Calculated properties

At the DFT (PBE) level, ordered GdSe0.5S0.5 (R-3m, no. 166) shows a net spin moment of 0.0 μB/atom.
At the MACE-MPA-0 (machine-learned potential) level, CdZnGeO4 (Imma, no. 74) shows a lowest optical-branch frequency at the BZ center (negative for an imaginary mode) of 61.71 1/cm.
At the PET-OMAD-S (machine-learned potential) level, Sn3SeTe2 (P-3m1, no. 164) shows a lowest optical-branch frequency at the BZ center (negative for an imaginary mode) of 30.15 1/cm.
According to WC+SOC, CsCl-type ruthenium monoaluminide (+1.5% biaxial strain in the (111) plane, other dimensions held) has a theoretical band gap of 0.0 eV. Measurements on unstrained RuAl (Pm-3m) find a band gap of 0 eV (metallic, no gap).
At the DFT (PBEsol) level, VNi2Si (Fm-3m) (remark: without LO-TO splitting) shows an ω_max(Γ) of 301 1/cm.
According to DFT (PBEsol), a 2D form of tungsten(IV) telluride has an average in-plane Young's modulus of the sheet of 96.54 N/m.
At the r²SCAN+rVV10 level, Ge2InSbTe5 (P-3m1, no. 164) (P-3m1 order with 0% unlike pairs) (remark: doubtful: it includes the strain energy of another functional's geometry) shows an energy difference ΔE with respect to the P3m1 ordered configuration of -12.39 meV per atom.
At the PET-OMat-S+D3(BJ) (machine-learned potential) level, ordered MoSe1.5Te0.5 (P-3m1, no. 164) (P-3m1 order with 24% unlike pairs) shows a bulk elastic modulus of 52 GPa.
According to PET-MAD-S 1.6 (machine-learned potential), ordered Mg5Al1.5In0.5 (Cm, no. 8) has an E_f of 0.0 eV per atom.
At the DFT (PBE) level, ordered Sr0.5Ca0.5NbO3 (P4/mmm, no. 123) shows a lowest optical-branch frequency at the BZ center (negative for an imaginary mode) of -83.33 1/cm.
At the optB88-vdW level, Ba2TiMoO6 (Fm-3m) shows an average DOS within approximately ±0.2 eV of the Fermi level of 0.355 states/eV per atom.
At the GW (G₀W₀@PBE) level, SnSi4C5 (P3m1) shows a theoretical band gap of 1.5 eV.
At the DFT (PBEsol) level, Si6Ge5Sn (Cm, no. 8) (+3% shear strain between [010] and [100]) (remark: doubtful: the gap is so narrow that the bands may be crossed or inverted) shows a theoretical band gap of 0.1 eV.
According to PET-OMat-S (machine-learned potential), Ni2Pt (Immm) has an E_f of -0.1 eV per atom.
At the DFT-LDA level, HfZr2VS8 (P3m1, no. 156) (remark: doubtful: it includes the strain energy of another functional's geometry) shows an E_f of -1.5 eV per atom.
At the r²SCAN+rVV10 level, Ta2O5 (Pmm2) (-1% biaxial strain in the (001) plane) shows a theoretical smallest direct gap of 3.188 eV. Experimentally, unstrained Ta2O5 (Amm2) has a band gap of 4.0 eV (powder, diffuse reflectance).